Compound & Space group & System & Functional & Remark & Result & expt. \\
\hline
Ca6 O2 Pb1 Sn1 & #225 & - & DFT (PBE) & - & bulk elastic modulus 53 GPa & - \\
yttrium cobaltite & #167 & (11$\bar{2}$0) surface plane, 7.9 Å thin film & DFT-LDA & doubtful: the gap is so narrow that the bands may be crossed or inverted & computed smallest direct gap 0.165 eV & - \\
ordered Ta$_{0.5}$Nb$_{0.5}$Ru$_3$ & #123 & ruthenium-site iridium (next to 8 Ru and 4 Ta), substitution level 1/24 & PET-OMat-S (machine-learned potential) & - & substitution energy -0.82 eV & - \\
Ga3 Se1 Te2 & #8 & two-dimensional (2D) nanosheet, N = 2 layers & DFT-LDA & doubtful & CBM depth below vacuum 4.16 eV & - \\
hcp lanthanum & #194 & (10$\bar{1}$0) surface plane, 6.3 Å thin film & DFT (PBE) & doubtful: it includes the strain energy of another functional's geometry & surface energy γ 0.73 J/m² & - \\
Cl6 Si1 Zn1 & #148 & neutral vacant zinc site, supercell of 32 atoms & r2SCAN meta-GGA & - & mean radial displacement of the defect's first coordination shell (positive outward) 0.093 Å; greatest distance moved by any host atom 0.117 Å & - \\
As1 Ga1 In1 P1 & #156 & (11$\bar{2}$0) surface plane, 4.1 Å thin film & PW91 & - & ionisation energy 5.46 eV & - \\
ordered PbSe$_{0.5}$S$_{0.5}$ & #123 & - & r2SCAN meta-GGA & - & V/N 28.2 Å^3/atom & - \\
lithium thioantimonite & #148 & - & DFT (PBE) & - & V/N 20.8 Å^3/atom & - \\
CoPdNiSi6 & Imm2 & - & r2SCAN meta-GGA & - & lattice constant a 3.827 Å; b 5.585 Å; c 11.49 Å; theoretical density 5.309 g/cc; nearest-neighbor distance averaged over all atoms 2.326 Å; closest atom–atom distance 2.298 Å & - \\
C5 Hf3 Ta5 & #8 & - & r2SCAN meta-GGA & doubtful: it includes the strain energy of another functional's geometry & formation energy from the elements -0.77 eV/atom & - \\
ordered Sc$_{0.5}$In$_{0.5}$N & #123 & (110) surface plane, 4.6 Å thin film & DFT (PBEsol) & - & surface energy γ 1.03 J/m² & - \\
Ga1 In1 P1 Sb1 & #160 & - & r²SCAN+SOC & - & computed VBM–CBM gap 0.00 eV & - \\
CrB-type CaSi & Cmcm & - & r2SCAN meta-GGA & - & electronic density of states near the Fermi level (within about 0.2 eV) 0.381 states/eV per atom; ⟨v$_F$⟩ 3.991 10⁵ m/s & - \\
Br1 Ge1 P1 Pb1 & #31 & two-dimensional (2D) nanosheet, N = 2 layers & rev-vdW-DF2 & - & cleavage energy 0.33 J/m² & - \\
Ag3Zn3CdSn & Pmm2 & Sb substituting for Sn, 1 in 4 & PET-OMat-S (machine-learned potential) & - & substitution energy 0.12 eV & - \\
zirconium mononitride & #194 & - & MACE-MPA-0 (machine-learned potential) & - & formation energy from the elements -1.69 eV/atom & ZrN (Fm-3m): formation enthalpy -365.3 kJ/mol (298 K, NIST-JANAF thermochemical tables) \\
HgTl2C2 & P-3m1 & Au substituting for Hg, 25% Au & rev-vdW-DF2 & - & lattice constant a 3.546 Å; c 8.542 Å; mean distance between the dopant and its 6 nearest neighbours 2.198 Å; per-atom volume change ΔV/V$_0$ -0.775 % & - \\
Al1 Ga3 In1 P5 & #160 & - & r2SCAN meta-GGA & - & V/N 21.3 Å^3/atom & - \\
HfZrO4 & P21 & N substituting for O (site 2 of 4), 12.5% N & DFT (PBEsol) & - & net spin magnetisation per cell 1 μ_B & - \\
Hf1 Se1 Te1 & - & neutral vacant hafnium site in a sheet, +4.8% equibiaxial in-plane strain on a 36-atom cell, with the pure elements as reservoirs & DFT (PBE) & - & formation enthalpy 4.95 eV & - \\
Al1 As2 Bi2 Ga3 & #6 & - & PET-OMat-S (machine-learned potential) & - & formation energy from the elements -0.10 eV/atom & - \\
indium(III) nitride & - & (110) slab, ~8 Å thick, outermost In replaced by Ga & DFT (PBE) & - & E$_{vac}$ − E$_F$ 5.24 eV & - \\
Ce1 O6 Th2 & #71 & (001) surface plane, 17.5 Å thin film & PBEsol+U & doubtful: it includes the strain energy of another functional's geometry & surface energy γ 1.34 J/m² & - \\
anatase-type zirconium oxide & #141 & (110) surface plane, 5.6 Å thin film & HSE06@PBE & - & ionisation energy 7.86 eV & - \\
Hf2Zr3S10 & - & sheet & DFT (PBE) & - & ionisation energy 6.44 eV & - \\
Ge2Sb2Te5 & Cm & neutral Sb vacancy (site 2 of 2), 36-atom cell & DFT (PBE) & - & mean radial displacement of the defect's first coordination shell (positive outward) -0.072 Å; greatest distance moved by any host atom 0.710 Å & - \\
orthorhombic Sb2Se3 & Pnma & As substituting for Se (3-fold site), 4.17% As & r²SCAN+D3(BJ) & - & computed width of the largest electronic gap close to E$_F$ 0.882 eV; computed highest occupied to lowest unoccupied eigenvalue gap 0.000 eV & undoped Sb2Se3 (Pnma): band gap 1.2 eV (300 K) \\
Mo1 S1 Se7 W3 & #156 & neutral vacant selenium site (site 7 of 7), supercell of 36 atoms & DFT-LDA & - & computed width of the largest electronic gap close to E$_F$ 0.621 eV; computed highest occupied to lowest unoccupied eigenvalue gap 0.621 eV & - \\
ordered Mg$_{0.5}$Zn$_{0.5}$O & #8 & (010) surface plane, 8.3 Å thin film & DFT-LDA & doubtful: it includes the strain energy of another functional's geometry & surface energy γ 1.39 J/m² & - \\
Ag2Al5 & R-3m & Cd substituting for Al (site 1 of 3), 5% Cd & DFT (PBE) & doubtful & electronic density of states near the Fermi level (within about 0.4 eV) 0.325 states/eV per atom & - \\
Ba2 O6 Sn1 Zr1 & #87 & neutral vacant barium site, supercell size: 30 atoms, reference: pure elements & PET-OMat-S (machine-learned potential) & - & formation enthalpy 8.42 eV & - \\